Simulation summary

Te3Zr in P4/mmm, #123 was studied in r2SCAN meta-GGA, where its mean atomic volume equals 29 Å³ per atom. Experiment gives Te3Zr (P21/m) a volume of 28.95 Å³/atom (293 K, diffraction).

Within MACE-MPA-0 (machine-learned potential), LuNi3Si2 in P6/mmm, #191 is found to have a mean atomic volume of 14 Å³ per atom.

Pt3Ta2 in Immm, #71 was studied in PET-MAD-S 1.6 (machine-learned potential), where its mean atomic volume equals 16 Å³ per atom.

Within DFT (PBEsol), Au4La2Pd3 in Fmmm, #69 (-3% biaxial strain in the (100) plane) is found to have a mean atomic volume of 19 Å³ per atom.